compound  space group  case  functional  remark  result  observed
tetragonal Ba4In2Te2Se5  No. 127  substitutional K on the Ba site (KBa)  r2SCAN+rVV10, against HSE06's band edges  -  defect acceptor level above the valence band edge 0.47 eV; depth of the defect's deepest level from the nearer band edge 0.47 eV  -
orthorhombic Ba4CaMnSi8B4O28(010) surface  No. 42  -  r2SCAN  perhaps lowered by a distortion  surface formation energy 1.30 J m-2  -
monoclinic RbGdPdO3  No. 12  -  r2SCAN+rVV10  -  site magnetic moment (max.) 6.85 μ_B; magnetisation μ0M 0.00 T; ferromagnetic stabilization energy relative to the lowest competing magnetic order -2 meV per magnetic atom  -
orthorhombic Ca3MgTe4  No. 65  carriers: holes  HSE06 with spin-orbit coupling where it matters, averaged at 300 K, over all directions  -  ⟨mh*⟩ (HSE06) 0.54 m_0  -
trigonal Nb4W2Mo3  No. 164  -  r2SCAN  -  E_hull (compound itself excluded from the hull) -7 meV per atom; crystal binding energy relative to isolated atoms 6.62 eV per atom; DOS at the Fermi level 0.49 per eV per atom  -
LiBiGe3Te5  Cm  -  r2SCAN  -  E_form -0.24 eV per atom  -
ZnMn2O4  I41/amd  neutral Mn vacancy  r2SCAN+U  -  M_tot(with vacancy) − M_tot(pristine) 5 μ_B  -
tetragonal ordered MgSe0.5S0.5  No. 115  neutral Mg vacancy (VMg), μ_Mg at the Mg-rich limit  r2SCAN+rVV10  -  formation energy E_f 6.00 eV  -
tetragonal NdZrSb  No. 139  -  r2SCAN+rVV10  -  modulus of rigidity (G) 41 GPa; elastic modulus (E) 105 GPa  -
orthorhombic BiCdS2Cl  No. 62  -  HSE06  -  calculated band gap 2.82 eV  -
InSnO2  R-3m  -  PBEsol  -  E_form -1.30 eV per atom  -
rhombohedral ScNi6Ge4(0001) surface  No. 166  -  r2SCAN  on (0001), C next to Ni, O to Ge and Ni  r2SCAN activation energy for CO2 dissociation from the gas phase 0.84 eV; energy barrier for CO2 dissociation from the molecularly adsorbed state (r²SCAN) 0.91 eV; transition-state (TS) energy for CO2 splitting at the r2SCAN level 0.84 eV  -
zinc-blende beryllium oxide  -  -  HSE06  -  calculated band gap 8.67 eV  BeO (wurtzite, P63mc): band gap = 10.6 eV
orthorhombic Sr3Sn2O7  No. 63  -  G0W0 with spin-orbit coupling  -  calculated band gap 4.81 eV  -
cubic Ti2Ni(110) surface  No. 227  -  r2SCAN  -  surface formation energy 2.18 J m-2  -
trigonal Bi4MgTe7  No. 164  -  HSE06  -  calculated band gap 0.84 eV  -